Calculated properties

Calculations on Ce$_{2}$AlSi$_{3}$ in Imm2 with DFT-PBE yield a net magnetization of 0.00 μB per atom.
With DFT (r2SCAN), we obtain for ordered In$_{0.5}$Al$_{0.5}$S in I4/mcm a D$_{calc}$ of 3.75 g/cm³, an atomisation energy per atom of 3.98 eV atom⁻¹ and a DOS(E$_{F}$) of 0.015 per eV per atom.
Calculations on perovskite LiNiH$_{3}$ with DFT (r2SCAN) yield a volume of 6.7 Å³ per atom.
Calculations on rhombohedral Ni$_{3}$Se$_{2}$ in R32 with DFT-PBE yield a net magnetization of 0.00 μB per atom.
Calculations on ordered Sr$_{0.5}$Ca$_{0.5}$F$_{2}$ in P$\bar{6}$ with DFT (r2SCAN) yield a volume of 13.2 Å³ per atom.
With DFT (r2SCAN), we obtain for Hf$_{2}$IrGe in Pmn2$_{1}$ a net magnetization of 0.00 μB per atom.
With DFT (r2SCAN), we obtain for La$_{3}$Pd$_{4}$Ge$_{4}$ in Immm a formation enthalpy of -0.97 eV atom⁻¹.
With DFT (r2SCAN), we obtain for FeGe2S5 in C2221 a D$_{calc}$ of 3.35 g/cm³, an energy above the convex hull of competing phases of 16 meV/atom and an atomisation energy per atom of 3.82 eV atom⁻¹.
Calculations on LT-TiPtGe with PBEsol, Reuss's bound at 300 K yield a PBEsol Reuss bulk modulus K$_{R}$ at 300 K of 162.5 GPa.
Calculations on Bi$_{2}$ZnFeO$_{6}$ in Pm with r2SCAN+U yield a D$_{calc}$ of 7.97 g/cm³ and an energy above the convex hull of competing phases of 88 meV/atom.
With hybrid DFT (HSE06), we obtain for HfTiN$_{2}$Br$_{2}$ in Pmmn a computed smallest direct band-gap energy E$_{g}$,dir of 0.92 eV.
With r2SCAN+U, we obtain for Sr$_{2}$Ca$_{2}$Mn$_{3}$O$_{9}$ in Imm2 a net magnetization of 0.00 μB per atom.
With r2SCAN+rVV10, we obtain for RbAu3S2 in P-3m1 a D$_{calc}$ of 7.76 g/cm³ and an atomisation energy per atom of 3.54 eV atom⁻¹.
With r2SCAN+rVV10, we obtain for ZnBe$_{2}$Mn$_{2}$S$_{5}$ in P3m1 a net magnetization of 0.00 μB per atom.
With r2SCAN+rVV10, we obtain for La$_{2}$CuAuSe$_{4}$ in Pma2 a volume of 24.1 Å³ per atom.
Calculations on TaI$_{3}$Br in C2/m with DD-r2SCANH with spin-orbit coupling yield a computed E$_{gap}$ of 1.34 eV.
Calculations on YMnSi in P4/nmm (double counting: fixed, kelvin: 600) with PBEsol+DMFT at 600 K with a fixed double counting yield a proportion of states on the magnetic ions at the poorer edge of the DMFT band gap, defined as 0 if the gap is absent or set by a broad band of 0.0 %.
Calculations on MgPH$_{2}$Br in Pmm2 with DFT (r2SCAN) yield a volume of 21.8 Å³ per atom.
Calculations on KAuS$_{2}$ in C2/m with HSEsol yield a computed E$_{gap}$ of 1.50 eV.
Calculations on NiCoMnF$_{6}$ in Cmmm with r2SCAN+U yield a formation enthalpy of -2.54 eV atom⁻¹.
Calculations on KFeO$_{2}$ in Pna2$_{1}$ with r2SCAN+U+rVV10 yield a volume of 15.7 Å³ per atom. When KFeO2 (Pbca) is measured, the volume is 15.55 Å³/atom (diffraction).
With r2SCAN+rVV10, we obtain for SrCdSb$_{2}$ in Pnma a volume of 29.5 Å³ per atom.
Calculations on AgAu$_{2}$I$_{3}$ in Cmc2$_{1}$ with r2SCAN+rVV10 yield a G of 5 GPa and a Young's modulus E of 13 GPa.
Calculations on GdYMg$_{2}$Au$_{4}$ in P4/mmm with DFT (r2SCAN) yield a D$_{calc}$ of 10.84 g/cm³, an atomisation energy per atom of 3.94 eV atom⁻¹ and a DOS(E$_{F}$) of 0.50 per eV per atom.